Simulation summary

Q: What does PBEsol give for Al2GaIn3N6 [P3m1] (-2.4% biaxial strain in the (11-20) plane)?
A: The unit-cell parameter a is 3.283 angstrom, the cell parameter along the c axis is 15.99 angstrom, the ρ is 6.006 g/cm^3, the mean nearest-neighbor separation is 1.955 angstrom, the smallest first-neighbour distance of gallium is 1.902 angstrom and the longest center-to-vertex distance in the Ga coordination polyhedron is 2.007 angstrom.

Task: estimate the PBEsol result for ordered Hf0.5Zr0.5O2 [Pc] (at 2.5 GPa).
Answer: unit-cell parameter a 5.076 angstrom, cell length b 5.194 angstrom, cell parameter along the c axis 5.226 angstrom, ρ 8.152 g/cm^3, mean nearest-neighbor separation 2.071 angstrom and ΔV/V0 -1.489 %

Q: What does PBEsol give for LiOSV [P3m1]?
A: The unit-cell parameter a is 2.928 angstrom, the cell parameter along the c axis is 5.930 angstrom, the ρ is 3.995 g/cm^3 and the mean nearest-neighbor separation is 2.138 angstrom.

Task: estimate the PBEsol result for KLaO6Ti2 [Amm2] (-0.5% biaxial strain in the (001) plane).
Answer: unit-cell parameter a 7.760 angstrom, cell length b 5.465 angstrom, cell parameter along the c axis 5.512 angstrom, ρ 5.252 g/cm^3, mean nearest-neighbor separation 2.077 angstrom and smallest first-neighbour distance of lanthanum 2.621 angstrom

Task: estimate the PBE+D3(BJ) result for ordered GaTe0.25Se0.5S0.25 [P3m1].
Answer: unit-cell parameter a 3.813 angstrom, cell parameter along the c axis 15.90 angstrom, ρ 4.949 g/cm^3, mean nearest-neighbor separation 2.467 angstrom, smallest first-neighbour distance of sulfur 2.412 angstrom and longest center-to-vertex distance in the S coordination polyhedron 2.412 angstrom

Q: What does PBE+D3(BJ) give for CdNiO4 [Amm2]?
A: The unit-cell parameter a is 3.693 angstrom, the cell length b is 3.052 angstrom, the cell parameter along the c axis is 11.49 angstrom, the ρ is 6.028 g/cm^3, the mean nearest-neighbor separation is 1.961 angstrom and the smallest first-neighbour distance of oxygen is 1.898 angstrom.

Task: estimate the PBEsol result for AlAsBi2In2 [P3m1] (at 2 GPa).
Answer: unit-cell parameter a 4.450 angstrom, cell parameter along the c axis 10.91 angstrom, ρ 6.650 g/cm^3, mean nearest-neighbor separation 2.647 angstrom and mean bond length between the Bi site and its 4 nearest neighbours 2.785 angstrom

Q: What does PBEsol give for Ir3Ru4 [P3m1] (at 3 GPa)?
A: The unit-cell parameter a is 2.700 angstrom, the cell parameter along the c axis is 30.04 angstrom, the ρ is 17.18 g/cm^3, the mean nearest-neighbor separation is 2.629 angstrom, the smallest first-neighbour distance of ruthenium is 2.592 angstrom and the longest center-to-vertex distance in the Ru coordination polyhedron is 2.700 angstrom.

Q: What does PBE+U give for CoF7FeLi2 [Imma]?
A: The unit-cell parameter a is 7.385 angstrom, the cell length b is 10.41 angstrom and the cell parameter along the c axis is 7.013 angstrom.

Task: estimate the LDA result for Al7Co2Ni5 [P2/m].
Answer: unit-cell parameter a 6.342 angstrom, cell length b 2.800 angstrom, cell parameter along the c axis 9.001 angstrom, ρ 6.301 g/cm^3, mean nearest-neighbor separation 2.440 angstrom and conventional unit cell angle β 98.32 °

Task: estimate the PBEsol result for Ba3ZrTi2O9 [P4mm] (+1.5% biaxial strain in the (001) plane).
Answer: unit-cell parameter a 4.114 angstrom, cell parameter along the c axis 11.99 angstrom, ρ 6.082 g/cm^3, mean nearest-neighbor separation 2.167 angstrom, smallest first-neighbour distance of oxygen 1.922 angstrom and longest center-to-vertex distance in the O coordination polyhedron 2.120 angstrom

Task: estimate the LDA result for disilver selenide [Pn-3m] (at 1.5 GPa).
Answer: unit-cell parameter a 5.469 angstrom, ρ 5.982 g/cm^3, mean nearest-neighbor separation 2.368 angstrom, smallest first-neighbour distance of silver 2.368 angstrom, longest center-to-vertex distance in the Ag coordination polyhedron 2.368 angstrom and ΔV/V0 -2.677 %
When Ag2Se (P212121) at ambient pressure is measured, the density is 8 g/cm³.

Q: What does r2SCAN+D3(BJ) give for ordered W0.5Mo0.5SSe [P-6m2] (+0.5% uniaxial strain along [1-100])?
A: The unit-cell parameter a is 3.245 angstrom, the cell parameter along the c axis is 12.68 angstrom, the ρ is 7.230 g/cm^3, the mean nearest-neighbor separation is 2.467 angstrom, the smallest first-neighbour distance of molybdenum is 2.416 angstrom and the longest center-to-vertex distance in the Mo coordination polyhedron is 2.421 angstrom.

Q: What does PBEsol give for As3Ga5InP3 [Pm] (+1% uniaxial strain along [001])?
A: The unit-cell parameter a is 5.579 angstrom, the cell length b is 3.963 angstrom, the cell parameter along the c axis is 12.08 angstrom, the ρ is 4.856 g/cm^3, the mean nearest-neighbor separation is 2.402 angstrom and the smallest first-neighbour distance of gallium is 2.359 angstrom.

Task: estimate the PBE result for CGeSi2 [Pmm2].
Answer: unit-cell parameter a 3.454 angstrom, cell length b 3.582 angstrom, cell parameter along the c axis 5.113 angstrom, ρ 3.696 g/cm^3 and mean nearest-neighbor separation 2.097 angstrom

Q: What does PBEsol give for cristobalite-type boron orthophosphate [I-4]?
A: The unit-cell parameter a is 4.385 angstrom, the cell parameter along the c axis is 6.674 angstrom, the ρ is 2.738 g/cm^3, the mean nearest-neighbor separation is 1.478 angstrom, the smallest first-neighbour distance of boron is 1.466 angstrom and the longest center-to-vertex distance in the B coordination polyhedron is 1.466 angstrom.
When it is measured, a = 4.338, c = 6.651 Å (tetragonal, hydrothermally grown) and the density is 2.81 g/cm³.

Task: estimate the PBE result for chalcopyrite CuInS2 [I-42d].
Answer: unit-cell parameter a 5.580 angstrom, cell parameter along the c axis 11.24 angstrom, ρ 4.603 g/cm^3 and mean nearest-neighbor separation 2.380 angstrom
In the lab, CuInS2 (I-42d) shows a = 5.523, c = 11.133 Å (diffraction) and a density of 4.71 g/cm³ (chalcopyrite).

Q: What does PBEsol give for BiO3Ru [R3c] (-3% biaxial strain in the (0001) plane)?
A: The unit-cell parameter a is 5.562 angstrom, the cell parameter along the c axis is 13.02 angstrom, the ρ is 10.22 g/cm^3, the mean nearest-neighbor separation is 2.074 angstrom, the smallest first-neighbour distance of ruthenium is 2.013 angstrom and the longest center-to-vertex distance in the Ru coordination polyhedron is 2.020 angstrom.

Q: What does PBEsol give for theta-aluminum(III) oxide [C2/m] (at 5 GPa)?
A: The unit-cell parameter a is 11.71 angstrom, the cell length b is 2.908 angstrom, the cell parameter along the c axis is 5.624 angstrom, the ρ is 3.645 g/cm^3, the mean nearest-neighbor separation is 1.787 angstrom and the smallest first-neighbour distance of oxygen is 1.760 angstrom.
As measured, Al2O3 (C2/m) has a = 11.795, b = 2.91, c = 5.621 Å (powder, diffraction structure refinement, on the paper's own axes). As measured, Al2O3 (θ, C2/m) at ambient pressure has a density of 3.56 g/cm³ (293 K).

Task: estimate the PBE result for ordered Ba0.5Sr0.5TiO3 [Pmm2].
Answer: unit-cell parameter a 3.959 angstrom, cell length b 7.917 angstrom, cell parameter along the c axis 4.103 angstrom, ρ 5.380 g/cm^3 and mean nearest-neighbor separation 2.074 angstrom

Q: What does PBEsol give for HfZr2Ni3Al3 [Amm2] (+1.5% biaxial strain in the (001) plane)?
A: The unit-cell parameter a is 3.492 angstrom, the cell length b is 11.98 angstrom, the cell parameter along the c axis is 6.757 angstrom, the ρ is 7.257 g/cm^3, the mean nearest-neighbor separation is 2.553 angstrom and the smallest first-neighbour distance of aluminum is 2.436 angstrom.

Task: estimate the PBEsol result for Zn3S2Se [I-4m2].
Answer: unit-cell parameter a 3.854 angstrom, cell parameter along the c axis 16.34 angstrom, ρ 4.642 g/cm^3 and mean nearest-neighbor separation 2.346 angstrom

Q: What does PBE+U give for GdOI [Fddd]?
A: The unit-cell parameter a is 8.066 angstrom, the cell length b is 11.49 angstrom and the cell parameter along the c axis is 12.28 angstrom.

Q: What does PBEsol give for Mo4Re [C2/m]?
A: The unit-cell parameter a is 12.85 angstrom, the cell length b is 4.409 angstrom, the cell parameter along the c axis is 2.707 angstrom, the ρ is 12.46 g/cm^3, the mean nearest-neighbor separation is 2.684 angstrom and the conventional unit cell angle β is 98.05 °.

Q: What does PBEsol give for O6SnTiZn2 [R3]?
A: The unit-cell parameter a is 5.190 angstrom, the cell parameter along the c axis is 13.82 angstrom, the ρ is 6.078 g/cm^3, the mean nearest-neighbor separation is 1.953 angstrom, the smallest first-neighbour distance of zinc is 1.965 angstrom and the longest center-to-vertex distance in the Zn coordination polyhedron is 2.237 angstrom.

Task: estimate the PBEsol result for orthorhombic lanthanum scandium oxide (+2% biaxial strain in the (001) plane).
Answer: unit-cell parameter a 5.889 angstrom, cell length b 8.208 angstrom, cell parameter along the c axis 5.547 angstrom, ρ 5.745 g/cm^3, mean nearest-neighbor separation 2.157 angstrom and smallest first-neighbour distance of scandium 2.094 angstrom
Measurements on LaScO3 (Pnma) find a = 5.794, b = 8.095, c = 5.678 Å (295 K, on the paper's own axes). Measurements on unstrained LaScO3 (perovskite, Pnma) find a density of 5.786 g/cm³ (from unit-cell volume).

Task: estimate the PBEsol result for Fe2Pt3Ni3 [P4mm] (-1% biaxial strain in the (001) plane).
Answer: unit-cell parameter a 3.710 angstrom, cell parameter along the c axis 7.254 angstrom, ρ 14.52 g/cm^3, mean nearest-neighbor separation 2.520 angstrom, smallest first-neighbour distance of platinum 2.551 angstrom and longest center-to-vertex distance in the Pt coordination polyhedron 2.754 angstrom

Task: estimate the r2SCAN result for carborundum [Pmm2] (+2.4% biaxial strain in the (010) plane).
Answer: unit-cell parameter a 2.965 angstrom, cell length b 6.638 angstrom, cell parameter along the c axis 4.464 angstrom, ρ 3.031 g/cm^3, mean nearest-neighbor separation 1.836 angstrom and smallest first-neighbour distance of carbon 1.608 angstrom
Experiment gives unstrained SiC (phase not stated) a density of 3.17 g/cm³ (298 K, synthetic).

Task: estimate the PBE+D3(BJ) result for NbSSe7W3 [P3m1] (-1% uniaxial strain along [1-100]).
Answer: unit-cell parameter a 3.274 angstrom, cell parameter along the c axis 25.29 angstrom, ρ 8.641 g/cm^3, mean nearest-neighbor separation 2.522 angstrom, smallest first-neighbour distance of tungsten 2.421 angstrom and longest center-to-vertex distance in the W coordination polyhedron 2.547 angstrom

Q: What does PBE+U give for CrInO7Zn4 [P63/mmc]?
A: The unit-cell parameter a is 3.337 angstrom and the cell parameter along the c axis is 33.44 angstrom.

Q: What does PBE give for cesium strontium bromide [P1] (at 4 GPa)?
A: The unit-cell parameter a is 5.708 angstrom, the cell length b is 5.708 angstrom, the cell parameter along the c axis is 5.708 angstrom, the ρ is 4.109 g/cm^3, the mean nearest-neighbor separation is 3.086 angstrom and the smallest first-neighbour distance of strontium is 2.854 angstrom.

Task: estimate the PBEsol result for Hf2Zr2WC5 [R-3m] (+1% biaxial strain in the (0001) plane).
Answer: unit-cell parameter a 3.262 angstrom, cell parameter along the c axis 39.40 angstrom, ρ 10.75 g/cm^3, mean nearest-neighbor separation 2.280 angstrom, smallest first-neighbour distance of zirconium 2.321 angstrom and longest center-to-vertex distance in the Zr coordination polyhedron 2.332 angstrom